Computed values

formula	space group	case	measured	method	remark	result
intermetallic NiZnSn2	P-3m1, No. 164	-	-	DFT-LDA	-	lowest optical phonon at the zone centre (negative if imaginary) 122.7 cm⁻¹
ScTaSbP	P-6m2, No. 187	+1.2% uniaxial strain along [1-100]	-	DFT (PBEsol)	-	volume 19 Å³ per atom
Hf3NbTi2C6 (hafnium niobium titanium carbide)	C2/m, No. 12	+1% biaxial strain in the (001) plane	-	RPBE	-	density of states within about 0.4 eV of the Fermi level 0.204 states/eV per atom
WSSe	-	two-dimensional crystal, +3% uniaxial strain in its plane, at right angles to a shortest lattice vector	-	RPBE	-	electron affinity 3.7 eV
SnBr2	-	sheet	-	MS2	-	calculated smallest direct gap 2.856 eV
intermetallic Fe9Pt2Co	P4/mmm, No. 123	-	-	EAM (force field)	-	bulk modulus 220 GPa
Lu2ScNb	Pmm2	-	-	LAK	doubtful: it includes the strain energy of another functional's geometry	energy of formation 0.2 eV per atom
MgCuSnGeO6	R3, No. 146	-	-	SevenNet-l3i5 (machine-learned potential)	-	energy of formation -1.6 eV per atom
Mg2ZnO3 (magnesium zinc oxide)	P-3m1, No. 164	+1% uniaxial strain along [0001]	-	DFT (PBE)	-	lowest optical phonon at the zone centre (negative if imaginary) 126.0 cm⁻¹; mean electronic relative permittivity 3.754; long-wavelength refractive index (mean over directions) 1.938; birefringence (extraordinary less ordinary index) -0.013
Ge2Sc2Te5	P-3m1	-	-	rev-vdW-DF2	-	calculated smallest direct gap 0.774 eV
Ga4PAs2Sb	P3m1	-	-	DFT-LDA	-	energy of formation -0.3 eV per atom
NaSnP (sodium tin phosphide)	P6_3mc, No. 186	-	-	DFT (PBE)	-	shear modulus (Hill average) 18.02 GPa; Young's modulus (Hill average) 45.10 GPa; elastic constant C11 76.24 GPa; elastic constant C12 17.44 GPa; elastic constant C13 14.08 GPa
cobalt(II) selenide	P6_3/mmc, No. 194	-	-	r2SCAN meta-GGA	-	density of states within about 0.2 eV of the Fermi level 0.799 states/eV per atom; mean Fermi velocity 3.083 10⁵ m/s
cubic perovskite GeTiO3	-	-	-	DFT (PBEsol)	-	lowest optical phonon at the zone centre (negative if imaginary) -239.6 cm⁻¹; mean electronic relative permittivity 9.741; long-wavelength refractive index (mean over directions) 3.121; birefringence (extraordinary less ordinary index) 0.000
CsCl-type CsI	Pm-3m	-3.6% biaxial strain in the (110) plane, other dimensions held	unstrained CsI (Pm-3m): static permittivity 6.31	DFT (PBE)	-	static permittivity 7
TaCr5N6 (tantalum chromium nitride)	P-6m2, No. 187	at 12 GPa	-	DFT (PBE)	-	density of states within about 0.4 eV of the Fermi level 0.637 states/eV per atom
Mg5ZnS6	C2/m	-	-	WC	doubtful	hole mass (harmonic mean over directions) 0.743 m_e
hcp technetium	-	-	-	DFT (PBEsol)	-	density of states within about 0.2 eV of the Fermi level 0.970 states/eV per atom; mean Fermi velocity 5.174 10⁵ m/s
HfSnGeSiSe8	P2, No. 3	-	-	optB88-vdW	-	calculated band gap 0.0 eV
Sc5InN6 (scandium indium nitride)	P2/m, No. 10	+2% uniaxial strain along [010]	-	PBEsol0	-	calculated smallest direct gap 2.154 eV
LiOs2CuO6 (lithium osmium copper oxide)	R32, No. 155	-	-	MACE-MPA-0 (machine-learned potential)	without LO-TO splitting	top optical phonon 638 cm⁻¹
NbMo3S8 (niobium molybdenum sulfide)	Imm2, No. 44	+2.4% biaxial strain in the (010) plane, other dimensions held	-	PBE+D3(BJ)	-	mean distance to the nearest neighbour 2.426 Å; shortest distance from Nb to its first shell of neighbours 2.451 Å; longest distance from Nb to its first shell of neighbours 2.466 Å
tungsten tetraboride	Immm, No. 71	on the lattice of CrB4	-	AM05	-	density of states within about 0.2 eV of the Fermi level 0.062 states/eV per atom
PbSnPBi	R3m, No. 160	-	-	DFT (PBE)	-	energy of formation 0.2 eV per atom
SnSi5C6	P3m1, No. 156	-1% uniaxial strain along [0001]	-	DFT (PBE)	-	energy relative to the unstrained cell 1.732 meV/atom; uniaxial stress, positive in tension -4.790 GPa
ordered AlAs0.75Sb0.25	Amm2, No. 38	-	-	PBE+D3	-	lowest optical phonon at the zone centre (negative if imaginary) 56.55 cm⁻¹
KLaFeTaO6	F-43m, No. 216	-	-	PET-OMat-S (machine-learned potential)	without LO-TO splitting	top optical phonon 833 cm⁻¹
indium monosulfide	P6_3/mmc, No. 194	-	InS (Pnnm): highest zone-centre phonon 317.6 cm⁻¹ (single crystal, 300 K, Raman scattering)	PET-MAD-S 1.6+D3(BJ) (machine-learned potential)	without LO-TO splitting	top optical phonon 304 cm⁻¹
Au2InSnSb2 (gold indium tin antimonide)	R3m, No. 160	-1.5% uniaxial strain along [0001]	-	DFT (PBE)	-	density of states within about 0.2 eV of the Fermi level 0.418 states/eV per atom; energy relative to the unstrained cell 0.120 meV/atom; uniaxial stress, positive in tension -0.177 GPa
YVAs2	P4/mmm	+3% biaxial strain in the (001) plane	-	DFT (PBEsol)	-	strain normal to the (001) plane -0.587 %
ScIn2GaO6 (scandium indium gallium oxide)	R3, No. 146	+1.5% biaxial strain in the (0001) plane	-	DFT (PBEsol)	-	calculated smallest direct gap 2.384 eV
ordered Mg0.25Cd0.75Te	Cc, No. 9	-	-	PET-OMat-S (machine-learned potential)	-	energy of formation -0.6 eV per atom